First-principles data

With r2SCAN0, we obtain for BiSeI in Pnma an a-axis length of 8.924 angstrom, a lattice constant b of 4.238 angstrom and a length of lattice vector c of 10.998 angstrom. In experiments on BiSeI (Pnma), a = 8.707, b = 4.22, c = 10.584 Å (on the paper's own axes).
With BLYP, we obtain for tetragonal thallium monoselenide in I4/mcm, tetragonal an a-axis length of 8.626 angstrom and a length of lattice vector c of 7.383 angstrom. Measurements on it find a = 8.04, c = 7.01 Å (TlSe type).
Calculations on Rh3Th in Pm-3m, cubic with r2SCAN0 yield a formation enthalpy of -1.0 eV per atom. Experiment gives Rh3Th (Pm-3m) a formation enthalpy of -321.7 kJ/mol, or -0.8335 eV/atom (cubic, 298 K).
Calculations on Ni3TeO6 (trinickel tellurate) in R3, rhombohedral with revPBE+D3 (remark: D3 may have made this false) yield a total magnetic moment per atom of 0.2 Bohr magnetons per atom.
With BLYP, we obtain for YNi2B2C (yttrium nickel borocarbide) in I4/mmm, tetragonal a total magnetic moment per atom of 0.0 Bohr magnetons per atom.
With PET-OMATPES (a learned potential that was trained on r2SCAN), at its own relaxed structure and not DFT's, we obtain for PdSc in Pm-3m, cubic a volume per atom of 18 Å³ per atom. In experiments on it, the volume is 17.69 Å³/atom (diffraction).
Calculations on CoCO3 (cobalt(II) carbonate) in R-3c, rhombohedral with r2SCAN0 yield a theoretical E_g (direct) of 6.29 eV.
With rVV10, we obtain for zinc-blende ZnSe in F-43m an a-axis length of 5.763 angstrom. Experimentally, it has a = 5.66 Å (cF8).
Calculations on cubic zirconium tungstate in P2_13, cubic with rVV10 yield a shear modulus of a randomly oriented polycrystal of 28.5 GPa, an orientation-averaged Young's modulus of 77.3 GPa, a Poisson's ratio of a randomly oriented polycrystal of 0.359, an elastic stiffness constant C11 of 141 GPa, an elastic stiffness constant C12 of 66.7 GPa and an elastic stiffness constant C13 of 66.7 GPa. In experiments on it, the C11 is 127.6 GPa (alpha, cubic, single crystal, 300 K, pulse-echo ultrasound) and the C12 is 75.5 GPa (0 K, resonant ultrasound).
With PBE+U, we obtain for 1T-vanadium(IV) selenide in P-3m1, trigonal a shear modulus of a randomly oriented polycrystal of 7.42 GPa, an orientation-averaged Young's modulus of 18.7 GPa and a Poisson's ratio of a randomly oriented polycrystal of 0.260.
Calculations on ferroelectric sodium nitrite with r2SCAN+rVV10 (remark: the highest polar mode's) yield an ω_TO(Γ) of 1367 1/cm.
With r2SCAN+D4, we obtain for Mo2N (dimolybdenum nitride) in I4_1/amd, tetragonal a total magnetic moment per atom of 0.0 Bohr magnetons per atom.
With RPBE, we obtain for alpha-CdSO4 in Pmn21 a formation enthalpy of -1.2 eV per atom. As measured, it has a formation enthalpy of -933.2 kJ/mol (powder, standard thermochemical table).
With r2SCAN with spin-orbit coupling, we obtain for Ag4V2O7 (silver pyrovanadate) in Pbca, orthorhombic (at the r2SCAN geometry) a theoretical band-gap energy of 1.6 eV.
Calculations on CdBiO2Cl in P2_1/m, monoclinic with rVV10 yield a theoretical E_g (direct) of 2.90 eV.
With RPA, we obtain for vanadium aluminium carbide MAX phase (at the r2SCAN geometry) a B_0 of 168 GPa. Measurements on it find a bulk modulus of 152 GPa (polycrystal, ultrasonic speeds of sound).